Q: What does HSE06 give for zinc-blende AsIn [F-43m, no. 216] (+1.5% uniaxial strain along [111], other dimensions held)?
A: The calculated band gap is 0.3 eV.
As measured, unstrained AsIn (F-43m) has a band gap of 0.36 eV.

Task: estimate the HSEsol result for an atomically thin sheet of Bi2Sb4Te9.
Answer: calculated band gap 1.1 eV